Calculated properties

* NiFeB2(010) slab [Amm2, orthorhombic], 7.1 Å film: DFT (PBEsol) work function 4.81 eV
* Hf2Sn2S7Te [Cm], Zr substituting for Hf, 1 in 4: PET-MAD-S 1.6 (machine-learned potential) substitution energy -0.08 eV
* In3PAsSb(100) slab [Imm2, orthorhombic], 6.5 Å film: DFT-LDA (remark: doubtful) work function 4.85 eV
* SiV2MoO10 [P-4, tetragonal], nanosheet, 1 layer: vdW-DF-C09 electron affinity χ 6.44 eV
* ordered Ta0.5Nb0.5Al3 [C2/m, monoclinic], Hg on the Al site (next to 8 Al, 1 Nb and 3 Ta), 1 in 18: DFT (PBEsol) electronic DOS in a window of about ±0.4 eV centered on the Fermi energy 0.221 states/eV per atom
* BiSb3Te6 [Cm], neutral Te-on-Sb antisite (site 2 of 3), 30-atom cell, from the pure elements: PBE+D3(BJ) formation enthalpy 0.75 eV
* GeSe [Pnma, orthorhombic], neutral Se vacancy, under +2% of biaxial strain in the (100) plane, 32-atom cell, Se-rich: rVV10 formation enthalpy 2.21 eV
* gamma-CuTi(110) slab [P4/nmm, tetragonal], 8.8 Å film: DFT (PBE) mean nearest-neighbour distance 2.561 Å, film thickness (nucleus to nucleus) 6.574 Å, shortest nearest-neighbor distance 2.537 Å
* Co2Rh(010) slab [Immm, orthorhombic], 9.0 Å film: DFT (PBE) surface formation energy 2.31 J/m^2
* LiC(100) slab [Immm, orthorhombic], 5.4 Å film: r2SCAN meta-GGA ionization energy 6.20 eV
* AlSc2As3(001) slab [Immm, orthorhombic], 5.7 Å film: DFT (PBE) work function 3.96 eV
* ordered Al0.25In0.5Ga0.25P0.75As0.25 [Cm, monoclinic]: DFT (PBE) average volume per atom 24.1 Å³ per atom
* WTe2, nanosheet: HSE06 hybrid DFT calculated widest band gap in the vicinity of the Fermi level 1.739 eV, calculated gap between the highest occupied and lowest unoccupied levels 1.739 eV
* Fe2PtNi9 [P4/mmm]: MACE-MPA-0 (machine-learned potential) average volume per atom 11.5 Å³ per atom
* ordered W0.5Mo0.5S2 [Pmmn, orthorhombic], nanosheet, 1 layer: PBE+D3(BJ) mean nearest-neighbour distance 2.405 Å, thickness d from the bottommost to the topmost atom 3.143 Å, unit-cell parameter a 3.156 Å, b 5.468 Å
* MoSTe [R3m, rhombohedral]: PET-MAD-S 1.6+D3(BJ) (machine-learned potential) average volume per atom 21.0 Å³ per atom
* NbAs(100) slab [I4_1md, tetragonal], 3.4 Å film: DFT-LDA work function 5.12 eV
* WMoN [P2/m]: MACE-MPA-0 (machine-learned potential) enthalpy of formation -0.17 eV atom⁻¹
* GdO [F-43m]: r2SCAN meta-GGA electronic DOS in a window of about ±0.4 eV centered on the Fermi energy 0.288 states/eV per atom, electron spin polarization in an energy window around E_F 69.54 %, maximum atom-resolved spin moment 7.008 μ_B
* AgCuZn2 [P4/mmm], (110) surface, 8.5 Å film: DFT (PBE) (remark: doubtful) electronic DOS in a window of about ±0.2 eV centered on the Fermi energy 0.333 states/eV per atom
* TiCu4S4 [I-42m, tetragonal]: PET-OMAD-S+D3(BJ) (machine-learned potential) enthalpy of formation -0.67 eV atom⁻¹
* CoCu [P-6m2], (11-20) surface, 4.9 Å film: DFT (PBEsol) electronic DOS in a window of about ±0.2 eV centered on the Fermi energy 1.118 states/eV per atom, maximum atom-resolved spin moment 1.863 μ_B
* NbWO4 [Cmmm], (100) surface, 7.0 Å film: r2SCAN meta-GGA electronic DOS in a window of about ±0.2 eV centered on the Fermi energy 0.698 states/eV per atom
* InTe [P-6m2, hexagonal], nanosheet, 1 layer: HSE06@PBE calculated minimum vertical band gap 2.227 eV [measured: InTe (P63/mmc): band gap = 1.8 eV (film, 2 layers, scanning tunnelling spectroscopy)]